Simulation summary

| formula | space group | system | lab value | functional | calculated band gap [eV] |
|---|---|---|---|---|---|
| hcp Hf | P63/mmc | -1% biaxial strain in the (0001) plane | unstrained Hf (P63/mmc): band gap = 0 eV (a metal, no gap) | AM05 | 0.00 |
| SiC (silicon carbide) | P-6m2, #187 | (0001)-plane biaxial strain: -1.5% | unstrained SiC (6H, P63mc): band gap = 3.05 eV (298 K) | HSE | 2.55 |
| vacancy-ordered double perovskite rubidium hexachlorostannate | Fm-3m, #225 | - | optical gap = 4.42 eV (powder, diffuse reflectance) | HSE06@PBE | 3.87 |
| half-Heusler LiInSn | - | - | - | DFT-LDA | 0.00 |
| Li2CN2 | I4/mmm | - | - | PBE0 | 5.66 |
| fluorite-type barium fluoride | - | - | band gap = 11.0 eV (cubic fluorite) | HSE06@PBE | 8.89 |
| CaCN2 | R-3m | +1.5% uniaxial strain along [0001] | - | HSE06@PBE | 4.93 |
| cubic cadmium selenide | F-43m, #216 | [001] axis strained uniaxially by -2.4% | unstrained CdSe (zincblende, F-43m): band gap = 1.7 eV (300 K) | GGA-PBEsol | 0.38 |
| layered LiRhO2 | R-3m | -1% biaxial strain in the (0001) plane | - | GGA-PBE | 1.29 |
| CsCl-type CsBr | Pm-3m | - | band gap = 7.3 eV | GW (G0W0 from PBE) | 6.67 |
| antifluorite sodium oxide | - | - | - | GGA-PBEsol | 1.99 |
| L10 PtZn | - | 7.5 GPa | - | r²SCAN | 0.00 |
| zinc-blende gallium arsenide | F-43m, #216 | 1 GPa | GaAs (cubic, F-43m) at ambient pressure: band gap = 1.4 eV (298 K) | r²SCAN | 1.07 |
| rock-salt magnesium sulfide | Fm-3m, #225 | - | - | rev-vdW-DF2 | 2.78 |
| HfPtSi | F-43m, #216 | - | - | rSCAN | 1.45 |
| half-Heusler HfNiSn | F-43m | - | band gap = 0.49 eV (roughly, above 200 K, from the activation of conduction, on a single crystal) | r²SCANh | 0.81 |
| O3-NaRhO2 | - | - | band gap = 1.8 eV (298 K, UV-vis diffuse reflectance) | mBJ | 2.77 |
| antifluorite sodium sulfide | - | (001)-plane biaxial strain: +2% | - | r²SCAN+D4 | 3.04 |
| LaBi2O4Cl | P4/mmm, #123 | lattice fixed to that of YBi2O4Cl | unstrained LaBi2O4Cl (P21/c): band gap = 2.79 eV (powder, optical absorption edge) | HSE06@PBE | 2.28 |
| Mg2HgSSe2 | I-4m2, #119 | - | - | HSE06@PBE | 1.99 |
| zinc-blende beryllium selenide | - | 6 GPa | BeSe (F-43m) at ambient pressure: band gap = 4.2 eV | PW91 | 2.50 |
| MgZn2O3 | P3m1, #156 | [0001] axis strained uniaxially by +0.5% | MgZn2O3 (alloy, P63mc): band gap = 3.99 eV (film, optical transmission) | PBE0 | 3.68 |
| T2-MgAl2C2 | - | 4 GPa | - | GGA-PBE | 1.71 |
| Ga2AlN3 | P3m1, #156 | - | Ga2AlN3 (alloy, P63mc): band gap = 4.09 eV (film, photoluminescence peak) | GW (G0W0 from PBE) | 3.61 |
| Ti2AlC MAX phase | - | (0001)-plane biaxial strain: -1% | unstrained Ti2AlC (MAX phase, P63/mmc): band gap = 0 eV (a metal, no gap) | GGA-PBE | 0.00 |
| B4PAsSb2 | I-42m | - | - | HSE06@PBE | 1.28 |
| hexagonal diamond silicon | - | - | band gap = 1.2 eV (4-layer polytype, optical transmission) | B3LYP | 1.68 |
| AgAl | I41/amd, #141 | - | - | GGA-PBEsol | 0.00 |
| AlBP2 | P-4m2, #115 | - | - | HSE | 1.40 |
| Ti2HfCN2 | I4/mmm, #139 | - | - | vdW-DF-C09 | 0.00 |
| TiMoC | I41md | - | - | optB88-vdW | 0.00 |
| AlB2N2P | I-4m2, #119 | (001)-plane biaxial strain: -1.2% | - | DFT-LDA | 0.85 |